Q: What does HSE06 give for Au2InSn3 [P-4m2]?
A: The volume is 25 A^3/atom.

Q: What does MACE-MPA-0 (machine-learned potential) give for Sr3Ti2SnO9 [P-3m1]?
A: The formation energy per atom is -3.0 eV/atom.

Q: What does WC give for LaNiBi [P63/mmc]?
A: The calculated band gap is 0.0 eV.

Task: estimate the HSE06+D3(BJ) result for iodine trifluoride [Cmc21].
Answer: calculated band gap 3.6 eV

Task: estimate the N12 result for NaLiTe [P-62m].
Answer: harmonic mean of the directional hole effective masses 0.754 m₀

Q: What does r2SCAN give for Ag3AlGa2Se6 [P31m]?
A: The formation energy per atom is -0.5 eV/atom.

Q: What does BEEF-vdW give for lithium oxide [Fm-3m] (+4.5% uniaxial strain along [001], other dimensions held)?
A: The strain energy is 11.36 meV atom⁻¹ and the tension-positive uniaxial stress is 9.133 GPa.

Task: estimate the r2SCAN result for TaPd3 [Pmmn] (on the lattice of TaNi3).
Answer: N(E) within ~0.2 eV of E_F 0.391 states/eV per atom

Q: What does r2SCAN give for C15 TiCo2 [Fd-3m] (+1% biaxial strain in the (110) plane)?
A: The N(E) within ~0.2 eV of E_F is 1.361 states/eV per atom, the strain energy is 3.209 meV atom⁻¹ and the avg. in-plane stress (+ = tension) is 4.148 GPa.

Q: What does r2SCAN give for B1 zinc oxide (+5.4% shear strain between [110] and [001])?
A: The strain energy is 8.209 meV atom⁻¹ and the stress in shear is 5.051 GPa.

Task: estimate the PBEsol result for CdZn6S7 [R3m] (remark: without LO-TO splitting).
Answer: ω_max(Γ) 345 cm^-1

Q: What does DD-RSH-CAM give for orthorhombic SiS2 [Ibam] (-1.5% uniaxial strain along [100], other dimensions held) (remark: doubtful: the k-points may have missed a band edge, or a crossing of bands)?
A: The calculated band gap is 5.1 eV.

Task: estimate the r2SCAN result for ZnInAsSe [R3m] (-1% biaxial strain in the (0001) plane).
Answer: strain energy 1.966 meV atom⁻¹ and avg. in-plane stress (+ = tension) -1.261 GPa

Q: What does PBEsol give for germanium disulfide [Pnnm]?
A: The calculated band gap is 0.0 eV.
Experimentally, GeS2 (amorphous) has an optical gap of 3.07 eV (298 K, Tauc gap).

Q: What does optB88-vdW give for Pb6SeSTe4 [C2/m] (remark: doubtful)?
A: The conduction-band effective mass is 0.14 m₀.

Q: What does TASK give for fluorite CdF2 [Fm-3m] (-0.75% uniaxial strain along [111])?
A: The calculated lowest direct band-gap energy E_dir is 5.907 eV.
Experiment gives unstrained CdF2 (Fm-3m) a smallest direct gap of 8.7 eV.